DFT results

Experiment gives PdSe2 (puckered pentagonal layered, Pbca) a work function of 4.88 eV (film, 20 layers, Kelvin probe force microscopy). DFT (PBE) gives a (010) slab of pyrite-type palladium diselenide (6.3 Å slab) a work function of 4.9 eV.

r2SCAN meta-GGA gives a (010) slab of WSiGe (Pmmn, #59) (4.0 Å slab) a work function of 4.6 eV.

DFT (PBEsol) gives a (001) slab of TiPtSi (Pnma, #62) (7.3 Å slab) a work function of 4.3 eV.

DFT (PBE) gives an I-for-Te substitution (3-fold site) in a sheet of GeSb2Se2Te2 (substitution level 1/8) (remark: doubtful) a work function of 4.7 eV.

RPBE gives a (010) slab of VPtNi (Imm2, #44) (3.7 Å slab) a work function of 4.2 eV.

DFT-LDA predicts that a (100) slab of beta-antimony dioxide (8.7 Å slab) has a work function of 7.2 eV.

DFT-LDA gives a 2D sheet of TaMoS4 a work function of 6.2 eV.

In experiments on CuO (tenorite, C2/c), the work function is 5.3 eV. revPBE+D3(BJ) predicts that the (101) surface of CuO (P42/mmc) (10.1 Å film) has a work function of 5.2 eV.

DFT (PBEsol) predicts that a (100) slab of Ga3NSb2 (I-4m2, #119) (5.8 Å slab) has a work function of 4.5 eV.

r2SCAN meta-GGA predicts that a (110) slab of ZrPtGe (F-43m, #216) (6.5 Å slab) has a work function of 4.0 eV.

rev-vdW-DF2 gives a 2D sheet of MoSn2S6 (C2/m, #12) (2 monolayers) (remark: doubtful: the cells may differ in a second way, such as a distortion that only some of them made, so their differences needn't come from the stated change) a work function of 5.9 eV.

DFT (PBEsol) gives a (10-10) slab of MoSiC2 (P63mc, #186) (8.0 Å slab) a work function of 4.6 eV.

DFT (PBE) gives a (010) slab of WMo2 (Fmmm, #69) (6.7 Å slab) a work function of 4.8 eV.

DFT (PBEsol) gives a (001) slab of Zr2AlN3 (I4/mmm, #139) (6.7 Å slab) a work function of 2.8 eV.

DFT (PBE) gives the (100) surface of HfNb2C3 (C2/m) (4.8 Å film) a work function of 3.6 eV.

DFT (PBEsol) gives a slab model of the (100) surface of CoPd (roughly 8 Å in thickness, corresponding to a {110} face of the cubic parent) a work function of 4.6 eV.

DFT (PBEsol) predicts that a (010) slab of orthorhombic palladium monosilicide (6.9 Å slab) has a work function of 4.7 eV.

In the lab, the (111) surface of Ag (Fm-3m) shows a work function of 4.5 eV (single crystal, (111) face, 298 K, UPS secondary electron cutoff). r²SCAN+rVV10 gives a (111) slab of fcc metallic silver (7.2 Å slab) a work function of 4.6 eV.

r2SCAN meta-GGA gives a (010) slab of TiTaGe2 (Amm2, #38) (7.5 Å slab) a work function of 3.7 eV.

Experimentally, Fe (α) has a work function of 4.5 eV (polycrystal, from Richardson plot, thermionic emission). DFT (PBEsol) predicts that the (0001) surface of hcp Fe (P63/mmc) (7.7 Å film) (remark: doubtful) has a work function of 5.3 eV.

DFT (PBE) predicts that a (010) slab of ordered Cd0.75Zn0.25O (C2/m, #12) (8.2 Å slab) has a work function of 4.9 eV.

DFT (PBEsol) gives the (10-10) surface of RuNi2Si6 (P-3m1) (13.3 Å film) a work function of 4.8 eV.

r²SCAN+SOC gives a sheet of NbWSe4 (Cm) (3 layers) a work function of 5.5 eV.

r2SCAN meta-GGA gives a (001) slab of pyrite-type nickel disulphide (Pa-3, #205) (5.5 Å slab) a work function of 5.1 eV.

optB86b-vdW predicts that a (001) slab of ordered Sc0.5In0.5N (I41/amd, #141) (4.5 Å slab) (remark: doubtful) has a work function of 4.0 eV.

DFT (PBEsol) predicts that the (100) surface of FeB-type TiSi (Pnma) (9.7 Å film) has a work function of 3.0 eV.

DFT (PBE) gives a (11-20) slab of SrPtAs (P63/mmc, #194) (8.6 Å slab) a work function of 3.6 eV.

DFT (PBE) gives a (11-20) slab of ScAl2P3 (P-6m2, #187) (7.3 Å slab) a work function of 4.8 eV.

DFT-LDA gives a (100) slab of ordered Ta0.5Nb0.5Te4 (P422, #89) (19.4 Å slab) a work function of 4.9 eV.

DFT (PBE) gives a (100) slab of CaMn2Pb2 (I4/mmm, #139) (9.0 Å slab) (remark: not the ground state) a work function of 3.8 eV.

r2SCAN meta-GGA predicts that the (11-20) surface of LiMoC2 (R-3m) (6.1 Å film) has a work function of 4.6 eV.

DFT (PBEsol) predicts that a (110) slab of TaTiSi4 (F222, #22) (4.1 Å slab) has a work function of 4.2 eV.